First-principles data

Q: What does PBEsol give for AlIn3Sb4 [P-4m2]?
A: The cell volume per atom is 33 Å³/atom.

Q: What does PBEsol give for CoCu [Pm-3m]?
A: The net spin moment is 0.7 μB per atom.

Q: What does r²SCAN give for CuInNbNi [F-43m]?
A: The ΔE_f is -0.1 eV per atom.

Task: estimate the vdW-DF-cx result for AuNi5Sn6 [R-3] ((0001) in-plane biaxial strain of -2.25%, no out-of-plane cell relaxation).
Answer: DOS within ~0.4 eV of E_F 0.460 states/eV per atom

Task: estimate the r2SCAN+rVV10 result for Br3ClCuRb2 [Amm2] (remark: not the ground state; doubtful).
Answer: CBM effective mass 1.28 m_e

Task: estimate the PBEsol result for Cu2Se3Si [Imm2].
Answer: cell volume per atom 20 Å³/atom

Q: What does PBEsol give for CaYIr3Rh [R3m]?
A: The v_L (polycrystal) is 4.765 km s⁻¹, the speed of sound (shear waves, polycrystal) is 2.423 km s⁻¹ and the Debye temperature Θ_D from the average sound velocity is 311.9 K.

Task: estimate the PBEsol result for GaZn5 [P-3m1] (remark: doubtful).
Answer: phonon-limited in-plane resistivity ρ_ab at 300 K 6.072 micro-ohm cm, phonon resistivity ρ_ph parallel to c at T = 300 K 7.992 micro-ohm cm, electron-phonon coupling constant λ 0.646 and electron MFP at 300 K 10.02 nm

Task: estimate the LDA result for AgGa2LiS4 [I-42m] (-1.2% isotropic strain within the (001) plane).
Answer: cell volume per atom 20 Å³/atom

Task: estimate the PBEsol result for AlNiY [P-62m].
Answer: electron-phonon resistivity at 300 K 43 micro-ohm cm

Q: What does r2SCAN+SOC give for Ga2N2SbTi3 [P3m1]?
A: The DOS within ~0.2 eV of E_F is 0.449 states/eV per atom.

Task: estimate the PBEsol result for AlH2Li [Cmcm].
Answer: DOS within ~0.2 eV of E_F 0.072 states/eV per atom

Q: What does r²SCAN give for MgPtPdSn [F-43m] (on the lattice of MgPtPdAl)?
A: The electron-phonon resistivity at 300 K is 8 micro-ohm cm.

Q: What does r²SCAN give for Nb5Ti [Cmmm] (at a pressure of 10 GPa)?
A: The longest Ti bond length in the first coordination shell is 2.821 Å and the relative change in volume ΔV/V_0 is -5.431 %.

Task: estimate the r²SCAN result for La3YIn2Se3S3 [Cm] (remark: without LO-TO splitting).
Answer: highest Γ-point phonon frequency 231 1/cm

Task: estimate the mBEEF result for LaSiTi [P4/nmm].
Answer: ΔE_f -0.6 eV per atom

Q: What does r²SCAN give for orthorhombic LaO3Y [Pnma] (at a pressure of 9 GPa)?
A: The lowest zone-center optical phonon frequency (negative if imaginary) is 74.56 1/cm, the average ε_∞ is 4.295 and the directionally averaged long-wavelength refractive index is 2.072.

Q: What does r²SCAN give for C2GeHf4P [P-6m2]?
A: The cell volume per atom is 16 Å³/atom.

Task: estimate the r2SCAN+D3(BJ) result for MgMnSi [P4/nmm] (remark: not the ground state).
Answer: cell volume per atom 15 Å³/atom

Q: What does r²SCAN give for MgNiCuZn [F-43m] (at 7.5 GPa) (remark: without LO-TO splitting)?
A: The highest Γ-point phonon frequency is 342 1/cm.

Task: estimate the HISS result for MgHgS2 [Pmn21] (on the lattice of MgHgSe2) (remark: without LO-TO splitting).
Answer: highest Γ-point phonon frequency 342 1/cm

Q: What does rSCAN give for AuCuHgGeS4 [I-4] (remark: doubtful: it includes the strain energy of another functional's geometry)?
A: The ΔE_f is -0.3 eV per atom.

Q: What does DD-RSH-CAM give for CaMgSe2 [R3m]?
A: The computed minimum direct band gap is 3.644 eV.

Q: What does PBEsol give for Mg5STe4 [I-4m2]?
A: The cell volume per atom is 31 Å³/atom.

Q: What does PET-OMAD-S (machine-learned potential) give for LuInSe2 [Cm] (remark: without LO-TO splitting)?
A: The highest Γ-point phonon frequency is 161 1/cm.

Experimentally, unstrained C2CuNa (P4/mmm) has a = 3.766 Å (X-ray powder diffraction).
Task: estimate the r²SCAN result for C2CuNa [P4/mmm] (+1% isotropic strain within the (110) plane).
Answer: lattice constant a 3.737 Å, c-axis length 4.962 Å, density 2.649 g/cm³, nearest-neighbor distance averaged over all atoms 1.763 Å, minimum first-shell distance around C 1.248 Å and longest C bond length in the first coordination shell 1.248 Å

Task: estimate the r²SCAN result for AgCuN2 [C2/m].
Answer: DOS within ~0.2 eV of E_F 0.517 states/eV per atom, Fermi velocity averaged over the Fermi surface 3.532 10⁵ m/s, ħω_p (directional average) 4.333 eV and orientation-averaged ρλ product 11.10 10⁻¹⁶ Ω m²

Q: What does LDA give for NZr2 [I41/amd]?
A: The DOS within ~0.2 eV of E_F is 0.417 states/eV per atom.

Q: What does PET-OMat-S (machine-learned potential) give for GaLuNa2S4 [I-4]?
A: The lowest zone-center optical phonon frequency (negative if imaginary) is 82.58 1/cm.

Task: estimate the MS-B86bl result for F6PTl [R-3].
Answer: CBM effective mass 0.84 m_e

Task: estimate the r2SCAN+SOC result for TiGaAs [P4/nmm].
Answer: DOS within ~0.2 eV of E_F 0.635 states/eV per atom

Q: What does mBEEF give for Al3Bi2GaP2 [C2] (remark: doubtful: it includes the strain energy of another functional's geometry)?
A: The ΔE_f is -0.3 eV per atom.